| Crystal | Space group | System | experiment | Theory | Remark | Result |
|---|---|---|---|---|---|---|
| hexagonal Ti5Si3B | P6_3/mcm, No. 193 | (11-22) facet | - | r2SCAN | - | E_surf 2.3 J/m^2 |
| HgZn3Te4 | P-43m | (110) surface | - | r2SCAN+rVV10 | - | E_surf 0.4 J/m^2 |
| monoclinic Ga2CuBa3 | C2/c, No. 15 | - | - | PBEsol | - | net magnetic moment μ 0.0 μ_B/atom |
| monoclinic SnAu2Se3 | Cc, No. 9 | (11-2) facet | - | r2SCAN+rVV10 | perhaps lowered by a distortion | E_surf 0.4 J/m^2 |
| orthorhombic Sc7Si2Te2 | Imm2, No. 44 | (010) facet | - | r2SCAN | on the Sc side of (010), next to Sc | DFT-r2SCAN reaction barrier for H2 dissociation from the adsorbed molecular precursor 0.10 eV; DFT-r2SCAN energy of side-by-side H2 dissociation products -1.87 eV; r2SCAN transition-state energy for H2 dissociation -0.14 eV |
| rhombohedral Zr2MgN | R-3m, No. 166 | - | - | PBEsol | - | net magnetic moment μ 0.0 μ_B/atom |
| rhombohedral HfSc4N4 | R-3m, No. 166 | neutral N vacancy defect, at the N-rich extreme | - | r2SCAN | - | ΔEf 4.4 eV |
| cubic CdMg3Se4 | P-43m, No. 215 | Tl-for-Mg substitution | - | the study of a defect (r2SCAN+rVV10, against HSE06's band edges) | - | ΔEf of the defect at midgap under optimal growth conditions for its formation 0.42 eV |
| thortveitite-type cobalt pyroarsenate | - | - | Co2As2O7 (P-1): volume 11.81 Å³/atom (295 K, diffraction) | r2SCAN | - | cell volume per atom 12 Å^3/atom |
| orthorhombic Ti3Y2O9 | Pnma, No. 62 | - | - | derived from HSE06, and from the study of self-trapping (r2SCAN, with the carrier's self-interaction removed), with any spin-orbit correction | - | calculated separation of the self-trapped hole level from the CBM (any SOC correction included in the gap) 2.25 eV |
| tetragonal Al8Cu4Nd | I4/mmm, No. 139 | - | - | r2SCAN | 4f levels left out | calculated band gap 0.0 eV |
| rhombohedral WMn3O6 | R-3, No. 148 | - | - | r2SCAN+U | - | density 6.18 g/cm^3; energy relative to competing phases 14 meV per atom |